DFT results

We ran PBEsol on Ti2VSi2 (P4/mbm) (+0.5% uniaxial strain along [110]) (remark: without LO-TO splitting) and found that its top optical phonon is 484 cm⁻¹.

We ran PBEsol on rock-salt barium telluride (Fm-3m, cubic) (remark: without LO-TO splitting) and found that its top optical phonon is 96 cm⁻¹.

We ran PBEsol on CaZn2SSe2 (I-4m2) (remark: without LO-TO splitting) and found that its top optical phonon is 298 cm⁻¹.

Experiment gives InSb (zincblende, F-43m) a highest zone-centre phonon of 179.6 cm⁻¹ (300 K, polarized micro-Raman). We ran PBEsol on wurtzite indium antimonide (remark: without LO-TO splitting) and found that its top optical phonon is 175 cm⁻¹.

We ran PBEsol on MnCo (Pm-3m, cubic) ((110) biaxial strain, ε = +1.2%) (remark: without LO-TO splitting) and found that its top optical phonon is 275 cm⁻¹.

We ran PET-OMat-S+D3(BJ) (machine-learned potential) on Zr₂PbGeS₆Se₂ (Cm, monoclinic) (remark: without LO-TO splitting) and found that its top optical phonon is 510 cm⁻¹.

When V2Ag3 (I4/mmm) is calculated with r²SCAN (remark: without LO-TO splitting), the top optical phonon is 231 cm⁻¹.

When Sr₄Au₄BiSb₃ (P-43m, cubic) is calculated with SevenNet-0 (machine-learned potential) (remark: without LO-TO splitting), the top optical phonon is 124 cm⁻¹.

When Au3Ag4 (Immm) (+1.2% uniaxial strain along [010]) is calculated with r²SCAN (remark: without LO-TO splitting), the top optical phonon is 148 cm⁻¹.

We ran PBEsol on GePb₂Si₂C₄Sn (P1, triclinic) (uniaxial strain ε = -0.5% along [001]) (remark: without LO-TO splitting) and found that its top optical phonon is 736 cm⁻¹.

We ran rVV10 on ordered Si₀.₅Ge₀.₅O₂ (I4₁/a, tetragonal) (remark: without LO-TO splitting) and found that its top optical phonon is 833 cm⁻¹.

We ran MACE-MPA-0 (machine-learned potential) on BaSiSe₃ (C2/m, monoclinic) (remark: without LO-TO splitting) and found that its top optical phonon is 442 cm⁻¹.

We ran PBEsol on BaRhZn₂ (R-3m, rhombohedral) (remark: without LO-TO splitting) and found that its top optical phonon is 203 cm⁻¹.

We ran PBEsol on Zr₂CP (R-3m, rhombohedral) (remark: without LO-TO splitting) and found that its top optical phonon is 522 cm⁻¹.

When tetragonal strontium hafnate (I4/mcm, tetragonal) ((001) biaxial strain, ε = +3%) is calculated with r²SCAN (remark: without LO-TO splitting), the top optical phonon is 821 cm⁻¹.

When PbAt₂ (P6₃mc, hexagonal) (uniaxial strain ε = -1.2% along [11-20]) is calculated with rVV10 (remark: doubtful: the cell may not be fully relaxed; without LO-TO splitting), the top optical phonon is 107 cm⁻¹.

We ran PET-OMAD-S (machine-learned potential) on RuTi2 (I4/mmm) (remark: without LO-TO splitting) and found that its top optical phonon is 342 cm⁻¹.

When Cs₂K₃NaH₄Cl₂ (C2, monoclinic) is calculated with r²SCAN (remark: without LO-TO splitting), the top optical phonon is 934 cm⁻¹.

When Fr2CsAuF6 (Fm-3m) is calculated with PET-MAD-S 1.6 (machine-learned potential) (remark: without LO-TO splitting), the top optical phonon is 437 cm⁻¹.

We ran HSE06 on SrLaAg₂P₂ (P-3m1, trigonal) (remark: without LO-TO splitting) and found that its top optical phonon is 265 cm⁻¹.

We ran r²SCAN on GaAl3Sb4 (P3m1) (remark: without LO-TO splitting) and found that its top optical phonon is 329 cm⁻¹.

We ran r²SCAN on In₄NSb₃ (Amm2, orthorhombic) (remark: without LO-TO splitting) and found that its top optical phonon is 439 cm⁻¹.

When In₂Ga₂AlSb₅ (I-4m2, tetragonal) is calculated with r²SCAN (remark: without LO-TO splitting), the top optical phonon is 320 cm⁻¹.

When Hf3ZrSn2 (P-4m2) (-1.5% biaxial strain in the (001) plane) is calculated with r²SCAN (remark: without LO-TO splitting), the top optical phonon is 240 cm⁻¹.